Computed values

With PET-MAD-S 1.6 (machine-learned potential), we obtain for cubic Pt7Te in Fm-3m an average volume per atom of 16.1 Å³/atom.
With DFT (PBEsol), we obtain for monoclinic CdHg4Se2STe2 in Cm a compression modulus of 48 GPa.
Calculations on gamma-magnesium hydride (initial structure: Pbcn) with r2SCAN meta-GGA yield a mass per unit volume of 1.486 g/cm³, a mean distance to the closest neighbouring atom of 1.903 Å, a lattice constant a of 4.463 Å, a length of lattice vector b of 5.387 Å, a c of 4.891 Å and a shortest Mg nearest-neighbor distance of 1.903 Å. In experiments on MgH2 (Pbcn), a = 4.521, b = 5.438, c = 4.934 Å (295 K, powder diffraction, on the paper's own axes). In experiments on MgH2 (P42/mnm), the density is 1.45 g/cm³.
Calculations on orthorhombic Sc2ZnSb in Amm2 with HISS+SOC yield a calculated band gap Eg of 0.00 eV.
Calculations on Sn3S2Se4 in P3m1 with HSE06+D3(BJ) yield a calculated Eg (direct) of 1.731 eV.
Calculations on wurtzite-derived Zn3MoN4 ((001) plane strained biaxially by -1%) with DFT (PBEsol) yield a lowest zone-centre optic mode frequency (negative when imaginary) of 103.9 cm^-1, an ε∞ (isotropic average) of 7.835 and a n_avg (long-wavelength limit, mean over directions) of 2.799.
With MACE-MPA-0 (machine-learned potential), we obtain for Li2TlAsBr6 in R-3 a formation enthalpy of -1.12 eV atom⁻¹.
With DD-r2SCANH, we obtain for chalcopyrite AGSe (+1.6% uniaxial strain parallel to [110]) a calculated Eg (direct) of 1.555 eV. In experiments on unstrained AgGaSe2 (I-42d), the band gap is 1.83 eV (direct).
Calculations on CaIrSn in P4/nmm (+3% biaxial strain in the (001) plane, other dimensions held) with DFT (PBEsol) (remark: without LO-TO splitting) yield a highest-frequency Γ mode without LO–TO splitting of 194 cm^-1.
Calculations on tetragonal Ag4SnIn in P4/mmm with AM05 yield a DOS within ~0.2 eV of EF of 0.264 states/eV per atom.
With Tersoff (force field), we obtain for Ge3Si in Pmma (+1.5% biaxial strain in the (010) plane) an average volume per atom of 22.4 Å³/atom.
Calculations on cubic NbRhSn in F-43m (uniaxial [111] strain of +1.5%, laterally clamped) with PET-MAD-S 1.6 (machine-learned potential) yield a ΔE vs. the undeformed cell of 3.127 meV atom⁻¹ and a uniaxial tensile stress (negative in compression) of 3.339 GPa.